DFT results

r2SCAN predicts that Pd3Ba2O8 (R-3m) has a K0 of 111 GPa. r2SCAN+rVV10 gives NH4In8(PH4)I10 (P1) a K0 of 15 GPa. r2SCAN+rVV10 gives TaCu3Te4 (P-43m) a K0 of 38 GPa. r2SCAN gives HgMg2Bi2CaNa6O12 (P2) a K0 of 89 GPa. r2SCAN predicts that W5B2C4 (P63/mmc) has a K0 of 383 GPa. r2SCAN predicts that Ni4Se2O6ClF3 (Pc) has a K0 of 84 GPa. r2SCAN predicts that Bi3DyPbSi3O13 (P-3) has a K0 of 87 GPa. r2SCAN+rVV10 gives MgO a K0 of 170 GPa. As measured, it has a bulk modulus of 160 GPa (NaCl-type cubic, powder, 300 K, synchrotron XRD in diamond-anvil cell).